DFT results

1. orthorhombic SnGa<sub>2</sub>GeS<sub>6</sub> (Fdd2), using the r2SCAN-rVV10 relaxed structure: CAM-B3LYP calculated VBM–CBM gap 4.93 eV
2. marcasite FeTe<sub>2</sub> (Pnnm): AM05 calculated VBM–CBM gap 0.00 eV [experiment: band gap = 0.92 eV (marcasite, polycrystal, thermal gap, from data above 600 K)]
3. cubic SrTiO3 (Pm-3m): r2SCAN0 calculated VBM–CBM gap 4.45 eV [experiment: band gap = 3.2 eV (bulk)]
4. monoclinic TeCl<sub>4</sub> (C2/c): BEEF-vdW calculated VBM–CBM gap 3.08 eV
5. monoclinic Li<sub>2</sub>WO<sub>6</sub>Te (P2<sub>1</sub>/c), geometry: r2SCAN: QSGW calculated VBM–CBM gap 6.71 eV
6. monoclinic InSb<sub>2</sub>Se<sub>4</sub>Br (C2/m), using the r2SCAN-rVV10 relaxed structure: DD-r2SCANH with spin-orbit coupling calculated VBM–CBM gap 1.59 eV [experiment: band gap = 1.35 eV (UV-vis diffuse reflectance)]
7. elpasolite AgCs<sub>2</sub>SbCl<sub>6</sub>, using the r2SCAN-rVV10 relaxed structure: GLLB-SC calculated VBM–CBM gap 2.33 eV
8. monoclinic ZnNa<sub>2</sub>Ge<sub>2</sub>S<sub>6</sub> (Cc): B3LYP (remark: it relaxed far from the starting structure) calculated VBM–CBM gap 3.54 eV [experiment: band gap = 3.25 eV]
9. monoclinic Co<sub>2</sub>Na<sub>7</sub>O<sub>6</sub> (C2/c), geometry: r2SCAN: PBEsol with its own U and V calculated VBM–CBM gap 0.96 eV
10. half-Heusler HfCoSb (F-43m): PBE0 calculated VBM–CBM gap 2.16 eV
11. CsTa3O6(SeO3)2 (P-3m1), on the r2SCAN structure: DD-r2SCANH with spin-orbit coupling calculated VBM–CBM gap 5.28 eV
12. hexagonal MgEu<sub>9</sub>B<sub>20</sub>O<sub>41</sub>S<sub>2</sub> (P6<sub>3</sub>/m): PBE+D3 calculated VBM–CBM gap 0.00 eV